Simulation summary

La$_{3}$AsS$_{3}$ (P2$_{1}$/m)
functional: HSE
atomic volume: 29.0 Å³ per atom

Sc$_{5}$Ag$_{4}$Tl (P4/mmm)
functional: r²SCAN
atomic volume: 20.5 Å³ per atom

Ga$_{2}$TeSe$_{2}$ (P1), +2.4% biaxial strain in the (001) plane
functional: GGA-PBEsol
atomic volume: 27.7 Å³ per atom
lab value: unstrained Ga2TeSe2 (I41md): volume 28.26 Å³/atom (diffraction)

NiAuPd3Al (P-6m2)
functional: EAM (force field)
atomic volume: 15.2 Å³ per atom